With PBE, we obtain for Cd3Zn2Se4Te (Cm) a volume per atom of 28.4 Å^3/atom. With RPBE, we obtain for 2H-germanium (initial structure: lonsdaleite) a volume per atom of 24.5 Å^3/atom. Experimentally, Ge (Fd-3m) has a volume of 22.63 Å³/atom (298 K, diffraction). Calculations on Zr3Ti2N5 (#12) ((100) in-plane biaxial strain of -1.5%) with SevenNet-0 (machine-learned potential) yield a volume per atom of 11.1 Å^3/atom. With PET-MAD-S 1.6 (machine-learned potential), we obtain for Si5C3Ge2 (#119) a volume per atom of 13.8 Å^3/atom.